{"compound": "cubic Ta₂TcOs", "space_group": "Fm3̄m", "method": "r²SCAN", "volume [Å³/atom]": 16}
{"compound": "monoclinic Pb₃SI₃Br", "space_group": "P2₁/m", "method": "HSE06+D3", "volume [Å³/atom]": 33, "experimental value": "volume 34.20 Å³/atom (293 K, diffraction)"}
{"compound": "Zr3Se4", "space_group": "Cmmm", "method": "GGA-PBEsol", "volume [Å³/atom]": 21}
{"compound": "monoclinic TaRh₂B₂", "space_group": "Cc", "method": "r²SCAN", "volume [Å³/atom]": 11}
{"compound": "SrCaTi2O6", "space_group": "R3", "system": "no spin", "method": "r2SCAN+rVV10", "volume [Å³/atom]": 12}
{"compound": "orthorhombic ordered Sn₀.₂Si₀.₈", "space_group": "Pnma", "method": "HSE06+D3", "volume [Å³/atom]": 22}
{"compound": "rock-salt YAs", "space_group": "Fm3̄m", "method": "r²SCAN", "volume [Å³/atom]": 25, "experimental value": "volume 24.21 Å³/atom (diffraction)"}
{"compound": "tetragonal YNiAsO", "space_group": "P4/nmm", "method": "r²SCAN", "volume [Å³/atom]": 15}
{"compound": "hexagonal Pd₂AgH₂", "space_group": "P6₃/mmc", "method": "r²SCAN", "volume [Å³/atom]": 11}
{"compound": "rhombohedral Li₄Ni₃FeO₈", "space_group": "R3̄m", "method": "r2SCAN+U", "volume [Å³/atom]": 9}
{"compound": "orthorhombic Sr₂Si", "method": "r²SCAN", "volume [Å³/atom]": 33, "experimental value": "volume 33.35 Å³/atom (diffraction)"}
{"compound": "monoclinic Hg₂SCN", "space_group": "C2/m", "method": "r2SCAN+D4", "volume [Å³/atom]": 22}